Calculated properties

We ran r²SCAN+SOC on Cu2Al intermetallic (P4/nmm) and found that its volume is 13.3 Å³/atom.
When bct silicon (I4/mmm) (at 6 GPa) is calculated with PBEsol, the volume is 19.9 Å³/atom. Experiment gives Si (Fd-3m) at ambient pressure a volume of 20.02 Å³/atom (300 K, diffraction).